{"compound": "Y3Ir2", "space_group": "P4/mbm, #127", "method": "DFT-r2SCAN", "cell volume per atom [Å^3/atom]": 23}
{"compound": "BaCu2SiP3", "space_group": "P4_2/mmc, #131", "method": "DFT-r2SCAN", "cell volume per atom [Å^3/atom]": 19}
{"compound": "Cs2GdGaO4", "space_group": "P2_1, #4", "method": "DFT-r2SCAN", "cell volume per atom [Å^3/atom]": 21}
{"compound": "Ca2SnO4", "space_group": "Pbam, #55", "method": "DFT-PBE", "cell volume per atom [Å^3/atom]": 13, "measured": "volume 13.02 Å³/atom (diffraction)"}
{"compound": "perovskite CuSeO3", "space_group": "Pnma", "method": "DFT-r2SCAN", "cell volume per atom [Å^3/atom]": 12, "measured": "CuSeO3 (P-1): volume 13.20 Å³/atom (diffraction)"}
{"compound": "PdRuF7", "space_group": "P2_1/m, #11", "method": "r2SCAN+rVV10", "cell volume per atom [Å^3/atom]": 14}
{"compound": "AgBiOS", "space_group": "P4/nmm, #129", "method": "r2SCAN+rVV10", "cell volume per atom [Å^3/atom]": 18}
{"compound": "Cs2Pt3Se4", "space_group": "Fmmm, #69", "method": "HSEsol", "cell volume per atom [Å^3/atom]": 29}
{"compound": "Mn2N", "space_group": "P4/mmm", "method": "DFT-r2SCAN", "cell volume per atom [Å^3/atom]": 11}
{"compound": "FeCoRhSi", "space_group": "F-43m, #216", "method": "DFT-r2SCAN", "cell volume per atom [Å^3/atom]": 12}
{"compound": "SrMn2O4", "space_group": "Ama2, #40", "method": "DFT-r2SCAN", "cell volume per atom [Å^3/atom]": 12}
{"compound": "Bi2Ge3Te6", "space_group": "R3m", "method": "r2SCAN+D4", "cell volume per atom [Å^3/atom]": 31, "measured": "volume 28.37 Å³/atom (diffraction)"}